Calculated properties

crystal  symmetry  case  method  remark  atomic volume [Å^3/atom]  measured
ordered CaSn₀.₅Ge₀.₅S₂  P2/m  -  SevenNet-l3i5 (machine-learned potential)  -  23.6  -
ordered In₀.₆Al₀.₄P₀.₈Sb₀.₂  Imm2  -  GGA-PBEsol  -  24.9  -
gamma′-GaSe  R-3m  at 1 GPa  HSE06+D3  -  24.2  GaSe (P63/mmc) at ambient pressure: volume 24.13 Å³/atom (diffraction)
NbMo2W  P4/mmm  -  WC  -  16.0  -
AlZr3Ti2  P4/mmm  -  EAM (force field)  -  20.5  -
InGaZnO4  R3m  +1% uniaxial strain along [0001]  r²SCAN+D4  -  11.6  -
SnMo₃  P4/mmm  -  r²SCAN  -  16.7  -
CuGeBiTe  R3m  -  HSE12s  -  28.9  -
Ta3Mo3Pt2  R32  -  OFR2  -  16.2  -
ordered Ca₂SnSe₂.₅S₀.₅  C2  -  LDA  -  24.6  -
monoclinic AgCNS  -  -  r²SCAN  doubtful: it relaxed to a cell whose proportions differ from the given one's by over 8%  17.9  volume 18.00 Å³/atom (293 K, diffraction)
TaVTiC₃  Imm2  -  GGA-PBEsol  -  9.9  -
CuIrZr  Cmcm  -  OFR2  -  16.1  -
GaAlSeS  P3m1  -3% biaxial strain in the (0001) plane  r²SCAN+D3(BJ)  -  22.1  -
MgTiCu4  F-43m  -  optPBE-vdW  -  14.1  -
francium astatide  Pm3̄m  -  optB88-vdW  -  52.8  -